Q: What does r2SCAN+U give for Tl-2212 (Tl2212)?
A: The ΔH_f is -1.77 eV per atom.

Q: What does PBE give for AlB2-type magnesium diboride?
A: The ΔH_f is -0.13 eV per atom.
Experiment gives MgB2 (P6/mmm) a formation enthalpy of -13.3 kcal/mol (298 K).

Task: estimate the r2SCANh result for zinc-blende CdSe (F-43m).
Answer: ΔH_f -0.81 eV per atom
As measured, CdSe (wurtzite, P63mc) has a formation enthalpy of -34.6 kcal/mol, or -0.75 eV/atom (298 K).

Task: estimate the AM05 result for MgIn2S4 (Imma) (remark: in the model cell's axes, which needn't be the real crystal's).
Answer: elastic stiffness coefficient c11 119 GPa, elastic stiffness coefficient c12 35.8 GPa, elastic stiffness coefficient c13 59.6 GPa, elastic stiffness coefficient c33 90.2 GPa, elastic stiffness coefficient c44 38.2 GPa and elastic stiffness coefficient c66 15.2 GPa

Task: estimate the revTPSS result for MgCu2 Laves phase.
Answer: cell parameter a 6.943 Å
When MgCu2 (Fd-3m) is measured, a = 7.03 Å (C15 (Cu2Mg type)).

Q: What does rev-vdW-DF2 give for molybdenum(III) bromide (No. 59)?
A: The ΔH_f is -0.55 eV per atom.
In experiments on MoBr3 (phase not stated), the formation enthalpy is -284 kJ/mol (298 K).

Q: What does HSE06 give for BaGa2Si2O8 (No. 15) (remark: of the electrons alone, at long wavelengths)?
A: The refraction index is 1.61 and the birefringence δ is 0.0150.

Task: estimate the AM05 result for Ba4Ag3Ge20 (No. 223).
Answer: atomic volume 23.4 A^3/atom
Experimentally, it has a volume of 23.59 Å³/atom (diffraction).

Q: What does rev-vdW-DF2 give for sphalerite (zinc(II) sulfide)?
A: The zone-center transverse-optic mode frequency ω_TO is 268 cm^-1.
Experiment gives ZnS (F-43m) a zone-centre TO phonon of 282 cm⁻¹ (zincblende).

Q: What does HSEsol give for PbFeO(BO3) (No. 62)?
A: The elastic stiffness coefficient c33 is 116 GPa, the elastic stiffness coefficient c44 is 72.5 GPa and the elastic stiffness coefficient c66 is 51.6 GPa.

Task: estimate the AM05 result for chalcopyrite copper indium ditelluride.
Answer: cell parameter a 6.199 Å and lattice parameter c 12.432 Å
Experimentally, it has a = 6.17 Å (298 K).

Task: estimate the PBE0 result for NaAl11O17 (P63/mmc).
Answer: shear modulus of a randomly oriented polycrystal 75.1 GPa, Young's modulus (isotropic average) 196 GPa, polycrystalline Poisson's ratio ν 0.304, elastic stiffness coefficient c11 346 GPa, elastic stiffness coefficient c12 136 GPa and elastic stiffness coefficient c13 70.2 GPa
In the lab, it shows a Young's modulus of 210 GPa (β-Al2O3), a Poisson's ratio of 0.25 (β-Al2O3), a C11 of 338 GPa (beta alumina, single crystal, inelastic neutron scattering) and a C12 of 136 GPa (beta alumina, single crystal, optical interferometry).

Q: What does LAK give for CeRh3 (No. 221)?
A: The net magnetization is 0.00 Bohr magnetons per atom.

Task: estimate the HSEsol result for perovskite potassium trifluorozincate.
Answer: shear modulus of a randomly oriented polycrystal 40.4 GPa, Young's modulus (isotropic average) 105 GPa, polycrystalline Poisson's ratio ν 0.296, elastic stiffness coefficient c11 148 GPa, elastic stiffness coefficient c12 54.9 GPa and elastic stiffness coefficient c13 54.9 GPa
When it is measured, the shear modulus is 39.2 GPa (cubic perovskite, 295 K, Hill average of measured single-crystal elastic constants, ultrasonic pulse), the Poisson's ratio is 0.289 (cubic perovskite, 295 K, Hill average of measured single-crystal elastic constants, ultrasonic pulse), the C11 is 134.5 GPa and the C12 is 52.7 GPa.

Q: What does r2SCANh give for BaCuTeF (No. 129)?
A: The ΔH_f is -2.21 eV per atom.

Q: What does vdW-DF2 give for rutile (titania)?
A: The B_0 is 195 GPa.
In the lab, it shows a bulk modulus of 215 GPa (rutile).

Q: What does r2SCANh give for AlN (F-43m)?
A: The cell parameter a is 4.361 Å.
Experimentally, it has a = 4.38 Å (zincblende, 298 K).

Q: What does vdW-DF-cx give for TlSe-type thallium indium selenide?
A: The elastic stiffness coefficient c33 is 79.8 GPa, the elastic stiffness coefficient c44 is 14.8 GPa and the elastic stiffness coefficient c66 is 13.3 GPa.
Experiment gives it a C33 of 83.54 GPa (single crystal, ultrasonic pulse-echo overlap), a C44 of 11.88 GPa (single crystal, ultrasonic pulse-echo overlap) and a C66 of 11.24 GPa (single crystal, ultrasonic pulse-echo overlap).

Q: What does r2SCAN0 give for full-Heusler Co2FeGa?
A: The Co spin moment is 1.98 Bohr magnetons and the Fe spin moment is 3.45 Bohr magnetons.

Q: What does revPBE+D3 give for B2 ruthenium monoaluminide?
A: The ΔH_f is -0.70 eV per atom.
In the lab, it shows a formation enthalpy of -0.5649 eV/atom (calorimetry).

Task: estimate the SCAN result for gamma-cuprous iodide (remark: without LO-TO splitting).
Answer: highest-frequency Γ mode without LO–TO splitting 125 cm^-1
In experiments on CuI (F-43m), the highest zone-centre phonon is 133.3 cm⁻¹ (zinc blende (gamma), single crystal, 10 K, first-order Raman scattering).

Task: estimate the PBE+D3 result for zinc-blende boron monophosphide (No. 216).
Answer: total (electronic + ionic) dielectric constant 9.3
Experiment gives it a static permittivity of 11 (cubic, 298 K).

Q: What does vdW-DF-cx give for thulium orthophosphate (No. 141)?
A: The cell parameter a is 6.808 Å and the lattice parameter c is 5.960 Å.
Experiment gives TmPO4 (I41/amd) a = 6.829, c = 5.98 Å (xenotime).

Q: What does B3LYP give for Pb3BiV3O12 (Cc)?
A: The cell parameter a is 11.048 Å, the b-axis lattice constant is 15.637 Å, the lattice parameter c is 9.548 Å and the β is 125.33 °.

Q: What does PBE give for celestine (strontium sulphate) (No. 62) (remark: of the electrons alone, at long wavelengths)?
A: The refraction index is 1.66 and the birefringence δ is 0.0106.
Measurements on it find a refractive index of 1.62 (celestite, at 589 nm) and a size of the birefringence of 0.009 (celestine, at 589 nm, gamma minus alpha).

Q: What does HSE06 give for β-germanium(IV) nitride (No. 176)?
A: The cell parameter a is 8.035 Å and the lattice parameter c is 3.079 Å.
In the lab, it shows a = 8.032 Å (powder diffraction).

Task: estimate the PBEsol result for layered perovskite strontium pyroniobate (No. 36).
Answer: ΔH_f -3.01 eV per atom

Q: What does HSEsol give for FeB-type MnB (Pnma)?
A: The Mn spin moment is 3.09 Bohr magnetons.

Q: What does vdW-DF-cx give for half-Heusler MnNiSb (F-43m)?
A: The net magnetization is 1.33 Bohr magnetons per atom.
Measurements on it find a saturation moment per atom of 1.3 μB (C1b).

Task: estimate the r2SCANh result for CdCl2-type nickel dichloride (No. 166).
Answer: Ni spin moment 1.66 Bohr magnetons
Experimentally, NiCl2 (R-3m) has an ordered moment of 2.11 μB (for Ni).

Task: estimate the HSE06 result for HgSO4 (Pmn21).
Answer: cell parameter a 6.553 Å, b-axis lattice constant 4.888 Å and lattice parameter c 4.933 Å
Experiment gives it a = 6.572, b = 4.778, c = 4.812 Å (diffraction, on the paper's own axes).

Task: estimate the r2SCAN0 result for trimanganese silicide (No. 225).
Answer: net magnetization 0.98 Bohr magnetons per atom